Computed values

We ran DFT-HSE06 on Mo₂S₂SeTe (P3m1) and found that its theoretical band gap is 0.80 eV.
We ran vdW-DF-C09 on Ta₂O₅ (Pmm2) (+1% strain applied along the [001] axis) and found that its mean electron mass is 0.56 electron masses.
We ran CHGNet 0.3.0 (machine-learned potential) on Ga₃NAs₂ (I-4m2) and found that its volume is 19.3 Å³ per atom.
We ran WC on RbTa₂O₅ (Cmmm) and found that its density of states within about 0.4 eV of the Fermi level is 0.178 states/eV per atom.
We ran HSE06@PBE on a sheet of SnSSe (+1% biaxial strain in its plane) and found that its theoretical smallest direct gap is 2.159 eV.
When B₅N₃As₂ (Imm2) is calculated with DFT-PBEsol, the energy of formation is -0.30 eV per atom.
When CsRbSiBrI₅ (Imm2) (+2.4% (001) biaxial strain, out-of-plane dimension fixed) is calculated with HSE06@PBE, the theoretical smallest direct gap is 1.251 eV.
When KAuC₂N₂ (R-3) is calculated with DFT-r2SCAN, the volume is 22.2 Å³ per atom. Experiment gives it a volume of 22.41 Å³/atom (diffraction).
We ran PBE+D3(BJ) on AuHO (Aem2) and found that its volume is 12.7 Å³ per atom.
When AuP₂SbSe₆ (C2) (lattice parameters set to AgP₂SbSe₆ values) is calculated with DFT (LDA) (remark: doubtful), the mean electron mass is 0.79 electron masses.
We ran DFT-PBE on wurtzite CuI (P6₃mc) (+3% strain applied along the [0001] axis) and found that its lowest optical phonon at the zone centre (negative if imaginary) is 43.35 cm⁻¹.
We ran PET-OMat-S (machine-learned potential) on NbO (Pm-3m) and found that its shear modulus (Hill average) is 125.3 GPa, its Young's modulus (Hill average) is 320.4 GPa, its elastic constant C11 is 478.2 GPa, its elastic constant C12 is 122.9 GPa, its elastic constant C44 is 98.89 GPa and its Poisson's ratio (Hill average) is 0.279.
When 1T-SnSe₂ (P-3m1) (ε_biax = +2% in the (0001) plane) is calculated with HSE06@PBE, the theoretical band gap is 0.73 eV. As measured, unstrained SnSe2 (P-3m1) has a band gap of 1.02 eV.
When MnFeCo₂Ni₄ (Pmm2) is calculated with DFT-PBEsol, the volume is 10.6 Å³ per atom.
We ran DFT-PBE on Hf₂CSi (Pmmn) (under 12 GPa) and found that its volume is 14.7 Å³ per atom.
We ran DFT (LDA) on Au₂ZnSnO₄ (P-3m1) and found that its volume is 13.4 Å³ per atom.
We ran MACE-MPA-0 (machine-learned potential) on Sc₂GaAlO₆ (R3) (remark: without LO-TO splitting) and found that its top optical phonon is 644 cm⁻¹.
When ZrS₂ (P2₁/c) is calculated with HSE06@PBE, the theoretical smallest direct gap is 1.935 eV.
We ran DFT-r2SCAN on SnTa2CGe2 (I-4m2) and found that its volume is 21.5 Å³ per atom.
We ran DFT-PBE on LiNiAl₂ (Fm-3m) and found that its volume is 12.8 Å³ per atom.
We ran HSE06@PBE on SbNbO₄ (Cmmm) and found that its theoretical smallest direct gap is 1.499 eV. Experiment gives SbNbO4 (Pna21) a band gap of 3.1 eV (powder).
We ran DFT-r2SCAN on NbV₃Se₈ (C2/m) and found that its density of states within about 0.4 eV of the Fermi level is 0.428 states/eV per atom, its spin polarisation near the Fermi level is 64.15 % and its largest spin moment on one atom is 1.701 μB.
When KTlI₂ (P-3m1) is calculated with MACE-MPA-0 (machine-learned potential), the shear modulus (Hill average) is 5.93 GPa, the Young's modulus (Hill average) is 15.12 GPa, the elastic constant C11 is 17.18 GPa, the elastic constant C12 is 8.04 GPa, the elastic constant C13 is 7.75 GPa and the elastic constant C33 is 19.94 GPa.
When Ti₃NbAl₂C₂ (P3m1) is calculated with DFT (LDA), the density of states within about 0.4 eV of the Fermi level is 0.369 states/eV per atom.
When In2ScAlO6 (Cm) (-3% uniaxial strain along [100]) is calculated with PET-OMat-S+D3(BJ) (machine-learned potential), the volume is 11.9 Å³ per atom.
We ran DFT-PBEsol on Nb₂Mo₂CN₃ (P2/m) (-1% strain applied along the [010] axis) and found that its volume is 10.2 Å³ per atom.
We ran DFT-PBE on a freestanding sheet of Bi₂Te₃ and found that its lattice constant a is 4.431 Å, its mean distance to the nearest neighbour is 3.122 Å and its height between the outermost atoms is 7.563 Å.
We ran DFT (LDA) on Cu and found that its density is 9.701 g/cm³, its mean distance to the nearest neighbour is 2.487 Å, its lattice constant a is 3.517 Å and its mean distance from the Cu site to its 12 nearest neighbours is 2.487 Å. As measured, it has a density of 8.94 g/cm³ (fcc) and a = 3.61 Å (fcc, 298 K).
When GeSi₂O₆ (C2) (ε_biax = -2.25% in the (100) plane) is calculated with DFT-PBEsol, the theoretical smallest direct gap is 4.496 eV.
We ran DFT-PBE on Pb₂ZrRuO₆ (P4/mmm) and found that its net moment is 0.21 μB per atom.
When InBNP (P3m1) is calculated with MACE-MPA-0 (machine-learned potential), the bulk modulus is 76 GPa.
When B₂NP (C2/m) (under 1.5 GPa) is calculated with DFT (LDA), the volume is 11.4 Å³ per atom.